We ran r2SCANh on InBi7Ge6O24 (space group R3) and found that its computed Eg is 4.10 eV.

We ran DFT-HSE06 on MgZn4Se5 (space group P3m1) and found that its computed Eg is 2.56 eV.

We ran r2SCANh on GaBi7Ca12Ge12O48 (space group R-3) and found that its computed Eg is 3.95 eV.

We ran DFT-HSE06 on LiAlSi (space group F-43m) and found that its computed Eg is 0.48 eV.

When RhNiPr (space group Imma) is calculated with DFT-r2SCAN (remark: 4f levels left out), the computed Eg is 0.00 eV.

When Zn16TiGe8Si7N32 (space group P1) is calculated with r2SCANh, the computed Eg is 4.04 eV.

When Sc4In2O9 (space group P-3c1) is calculated with DFT-HSE06, the computed Eg is 5.43 eV.

We ran DFT-r2SCAN on RuGaO4 (space group I41md) and found that its computed Eg is 0.15 eV.

When Ba24CoV7O40 (space group Imm2) is calculated with r2SCAN+U, the computed Eg is 0.58 eV.

We ran r2SCAN+rVV10 on SnAlCuSe4 (space group I-4) and found that its computed Eg is 0.91 eV. In the lab, SnAlCuSe4 (tetragonal) shows a band gap of 1.9 eV.

We ran r2SCANh on Cr11Si24Te (space group C2) (no spin) and found that its computed Eg is 0.54 eV.

We ran DFT-HSE06 on WCaSr2O6 (space group Pmmn) and found that its computed Eg is 4.32 eV. When WCaSr2O6 (double perovskite, P21/c) is measured, the band gap is 3.51 eV (powder, optical gap quoted from earlier work).

We ran HSEsol on Ti16Zn14TlLiO48 (space group R3) and found that its computed Eg is 4.36 eV.

When OsCd8Ge7P16 (space group I-4) is calculated with r2SCANh, the computed Eg is 0.83 eV.

When Sb2SiTe4 (space group R-3m) is calculated with HSE06 with spin-orbit coupling, the computed Eg is 0.10 eV.

When CoZr2Si2 (space group C2/m) is calculated with DFT-r2SCAN, the computed Eg is 0.00 eV.

We ran DFT-HSE06 on Hg3TeS2 (space group Cc) (remark: without spin-orbit coupling) and found that its computed Eg is 0.09 eV.

We ran DFT-HSE06 on SnPOF7 (space group Pbca) and found that its computed Eg is 7.03 eV.

When LaAg7K24F48 (space group P-1) is calculated with DFT-r2SCAN, the computed Eg is 1.24 eV.

When HgLa2O2S2 (space group P42/nmc) is calculated with DFT-HSE06, the computed Eg is 2.65 eV.

We ran DFT-r2SCAN on Sn3Zr5S (space group P63/mcm) and found that its computed Eg is 0.00 eV.

When ErInO3 (space group P63cm) is calculated with DFT-HSE06 (remark: 4f levels left out), the computed Eg is 3.51 eV.

We ran DD-r2SCANH with spin-orbit coupling on Rb2SeCl4 (space group I4/mmm) and found that its computed Eg is 5.11 eV.

When Be31ZnO32 (space group Fmm2) is calculated with DFT-HSE06, the computed Eg is 8.41 eV.

When SnAu2Cs2S4 (space group Fddd) (start: HSE06) is calculated with GW (G0W0@HSE06), the computed Eg is 3.79 eV.

When smithsonite (ZnCO3) (space group R-3c) is calculated with DFT-r2SCAN, the computed Eg is 4.41 eV.

When orthorhombic TiCaO3 (space group Pnma) is calculated with r2SCANh, the computed Eg is 3.68 eV. When it is measured, the band gap is 3.4 eV (ceramic, approximate).

We ran DFT-r2SCAN on Ba12SrAu7 (space group R-3) and found that its computed Eg is 0.00 eV.

When SrO3 (space group Aea2) is calculated with DFT-HSE06, the computed Eg is 4.48 eV.

We ran DFT-HSE06 on InPt2S3 (space group P-3m1) and found that its computed Eg is 0.00 eV.

When BiHoBa2O6 (space group Fm-3m) is calculated with DFT-HSE06 (remark: 4f levels left out), the computed Eg is 3.71 eV.

We ran DFT-HSE06 on Mn2VO5 (space group Pnma) and found that its computed Eg is 1.15 eV.